{"compound": "tetragonal CaPd2Ge2", "space_group": "I4/mmm, no. 139", "method": "DFT (r2SCAN)", "atomic volume [Å^3/atom]": 18.8}
{"compound": "HfSnSe4", "space_group": "I41/a", "method": "DFT (PBE)", "atomic volume [Å^3/atom]": 25.3}
{"compound": "Cs2ZrF6", "space_group": "P-3m1", "method": "DFT (PBEsol)", "atomic volume [Å^3/atom]": 19.3, "expt.": "volume = 19.81 Å³/atom (diffraction)"}
{"compound": "orthorhombic Cd2HgSTe2", "space_group": "Imm2, no. 44", "method": "DFT (r2SCAN)", "atomic volume [Å^3/atom]": 31.9}
{"compound": "orthorhombic titanium monoaluminide", "space_group": "Amm2, no. 38", "method": "DFT (PBE)", "atomic volume [Å^3/atom]": 16.4}
{"compound": "tetragonal BaSrCl4", "space_group": "P4/mmm, no. 123", "method": "PET-OMAD-S (machine-learned potential)", "atomic volume [Å^3/atom]": 29.6}
{"compound": "AgZn2InSe4", "space_group": "Fmm2", "method": "PET-MAD-S 1.6 (machine-learned potential)", "atomic volume [Å^3/atom]": 25.2}
{"compound": "monoclinic MgZnCd2O4", "space_group": "Pm, no. 6", "method": "DFT (PBEsol)", "atomic volume [Å^3/atom]": 13.9}
{"compound": "orthorhombic Ga3AlN2P2", "space_group": "Cmm2, no. 35", "method": "DFT (LDA)", "atomic volume [Å^3/atom]": 14.9}
{"compound": "HfTiN", "space_group": "Cmmm", "method": "DFT (PBE)", "atomic volume [Å^3/atom]": 13.9}
{"compound": "Fe3CoNi2", "space_group": "C2/m", "method": "DFT (PBE)", "atomic volume [Å^3/atom]": 11.3}
{"compound": "monoclinic AlBN2", "space_group": "Cm, no. 8", "method": "DFT (PBEsol)", "atomic volume [Å^3/atom]": 8.6}
{"compound": "monoclinic KEuAu2Al2", "space_group": "Cm, no. 8", "method": "DFT (PBE)", "atomic volume [Å^3/atom]": 24.3}
{"compound": "tetragonal KNi2Se2", "space_group": "I4/mmm, no. 139", "method": "BLYP", "atomic volume [Å^3/atom]": 22.0, "expt.": "volume = 20.49 Å³/atom (diffraction)"}
{"compound": "Pb2Ti2O5S", "space_group": "Amm2", "method": "r²SCAN+rVV10", "atomic volume [Å^3/atom]": 15.0}
{"compound": "monoclinic HfSnS4", "space_group": "P21, no. 4", "method": "DFT (PBEsol)", "atomic volume [Å^3/atom]": 21.2}
{"compound": "trigonal Nb2Mo2Se6TeS", "space_group": "P3m1, no. 156", "method": "DFT (LDA)", "atomic volume [Å^3/atom]": 20.4}
{"compound": "orthorhombic Zn5S2Se2Te", "space_group": "Imm2, no. 44", "method": "DFT (PBEsol)", "atomic volume [Å^3/atom]": 22.1}
{"compound": "CsO", "space_group": "Immm", "method": "PBE+D3(BJ)", "atomic volume [Å^3/atom]": 26.4, "expt.": "volume = 26.11 Å³/atom (diffraction)"}
{"compound": "tetragonal Ga2AlPAs2", "space_group": "I-4m2, no. 119", "method": "DFT (PBEsol)", "atomic volume [Å^3/atom]": 21.9}
{"compound": "monoclinic InSe", "space_group": "C2/m", "method": "PBE+D3(BJ)", "atomic volume [Å^3/atom]": 25.7}
{"compound": "Ba2YNbO6", "space_group": "Fm-3m", "method": "DFT (r2SCAN)", "atomic volume [Å^3/atom]": 15.1, "expt.": "volume = 14.99 Å³/atom (diffraction)"}
{"compound": "orthorhombic Ti2Ni2SnSi", "space_group": "Pmn21, no. 31", "method": "DFT (PBE)", "atomic volume [Å^3/atom]": 15.2}
{"compound": "monoclinic PdPtCl4", "space_group": "Pc, no. 7", "method": "PBE+D3(BJ)", "atomic volume [Å^3/atom]": 22.8}
{"compound": "monoclinic HfGeSi4N8", "space_group": "Pm, no. 6", "method": "GFN1-xTB (tight binding)", "atomic volume [Å^3/atom]": 12.3}
{"compound": "orthorhombic Ga3P2As", "space_group": "Imm2, no. 44", "method": "PET-OMat-S (machine-learned potential)", "atomic volume [Å^3/atom]": 21.8}
{"compound": "TaVMo2O11", "space_group": "R3m", "method": "PBE+D3(BJ)", "atomic volume [Å^3/atom]": 14.9}
{"compound": "triclinic Al2Ga4P3As3", "space_group": "P1, no. 1", "method": "GFN1-xTB (tight binding)", "atomic volume [Å^3/atom]": 22.6}
{"compound": "tetragonal Hf2Al", "space_group": "I4/mcm, no. 140", "method": "DFT (PBEsol)", "atomic volume [Å^3/atom]": 19.8}
{"compound": "Sb8S6Te5Se", "space_group": "Pm", "method": "r²SCAN+D3(BJ)", "atomic volume [Å^3/atom]": 29.0}
{"compound": "L10 NiZn", "space_group": "P4/mmm", "method": "DFT (PBE)", "atomic volume [Å^3/atom]": 12.0, "expt.": "volume = 12.19 Å³/atom (diffraction)"}
{"compound": "AuCu2AsSe2S2", "space_group": "Cmm2", "method": "PBE+D4", "atomic volume [Å^3/atom]": 21.1}